[GGA-PBEsol] La2MgO6Si (space group R-3, no. 148), -1.2% biaxial strain in the (0001) plane: CBM effective mass = 0.80 m0
[MACE-MPA-0 (machine-learned potential)] Co3Pt2Pd2Ni (space group P-4m2): elastic stiffness coefficient c44 = 125.7 GPa, Poisson's ratio νH in the Hill approximation = 0.305, longitudinal sound speed in the polycrystalline material = 5.049 km/s, polycrystalline transverse sound velocity = 2.675 km/s, Debye temperature ΘD from the average sound velocity = 374.3 K
[r²SCAN] AlAs6GaIn4 (space group Cm, no. 8): calculated direct gap Eg,dir = 0.455 eV
[GGA-PBEsol] ErCoC (space group P42/mmc), +0.8% uniaxial strain along [100] (remark: doubtful): density of states N(E) averaged over approximately EF ± 0.2 eV = 1.931 states/eV per atom, elastic strain energy = 0.932 meV atom⁻¹
[vdW-DF-cx] O6PdRhSr (space group P312, no. 149): density of states N(E) averaged over approximately EF ± 0.2 eV = 1.230 states/eV per atom, highest spin magnetic moment among all atomic sites = 0.000 Bohr magnetons
[HSE] Ag2Ga2MgSr (space group P-3m1, no. 164) (remark: doubtful: it includes the strain energy of another functional's geometry): formation energy = -0.31 eV per atom
[PET-OMat-S (machine-learned potential)] Cu2Al9 (space group P21/c), +2.25% shear strain between [010] and [100]: elastic strain energy = 0.754 meV atom⁻¹, shearing stress (τ) = 0.667 GPa
[optB88-vdW] Fe3Pd3Pt2Ni2 (space group Pm): density of states N(E) averaged over approximately EF ± 0.2 eV = 0.968 states/eV per atom, electron spin polarization in an energy window around EF = -55.70 %, highest spin magnetic moment among all atomic sites = 2.914 Bohr magnetons
[r²SCAN] NiReSn (space group P-43m, no. 215), at 10 GPa: density of states N(E) averaged over approximately EF ± 0.4 eV = 0.789 states/eV per atom, electron spin polarization in an energy window around EF = 12.82 %, highest spin magnetic moment among all atomic sites = 0.670 Bohr magnetons
[LDA (VWN)] Ge2Si (space group I4/mmm, no. 139): density of states N(E) averaged over approximately EF ± 0.2 eV = 0.438 states/eV per atom, ⟨vF⟩ = 11.46 10⁵ m/s
[GGA-PBEsol] Al2CS (space group I-42d, no. 122): CBM effective mass = 0.32 m0
[rev-vdW-DF2] Cl (space group Cmce, no. 64), at 1.5 GPa (remark: without LO-TO splitting): highest-frequency Γ mode without LO–TO splitting = 449 cm^-1 [observed: Cl (Cmce) at ambient pressure: highest zone-centre phonon = 539 cm⁻¹ (Raman spectroscopy)]